{"formula": "Mg48Si34O85(OH)62", "sg": "Pm", "xc": "revPBE, Reuss's bound, as under hydrostatic pressure", "bulk modulus K [GPa]": 34}
{"formula": "monoclinic arsenic(III) telluride", "xc": "LAK", "bulk modulus K [GPa]": 18, "measured": "bulk modulus 24 GPa (powder, high-pressure X-ray diffraction)"}
{"formula": "tetragonal dimanganese boride", "xc": "MACE-MPA-0 (a learned potential that was trained on PBE), at its own relaxed structure and not DFT's", "ΔH_f [eV per atom]": -0.40, "measured": "formation enthalpy -91.6 kJ/mol (tetragonal, 298 K)"}
{"formula": "spinel germanium(IV) nitride", "case": "on the r2SCAN structure", "xc": "DFT-HSE06", "computed direct band gap [eV]": 3.49}
{"formula": "spinel disodium tungstate", "xc": "PBE0", "cell parameter a [Å]": 9.143, "measured": "a = 9.122 Å (cubic spinel, ceramic, 300 K, powder XRD)"}
{"formula": "C14 NbMn2", "xc": "r2SCANh", "local spin moment on Nb [Bohr magnetons]": 0.09, "local spin moment on Mn [Bohr magnetons]": 3.69}
{"formula": "alpha-SnO", "sg": "P4/nmm", "xc": "r2SCAN0", "ΔH_f [eV per atom]": -1.29, "measured": "formation enthalpy -68.4 kcal/mol, or -1.48 eV/atom (single crystal, 298 K)"}
{"formula": "BaEu2ZnO5", "sg": "Pnma", "xc": "PBE0", "atomic volume [Å3/atom]": 14.4, "measured": "volume 14.48 Å³/atom (diffraction)"}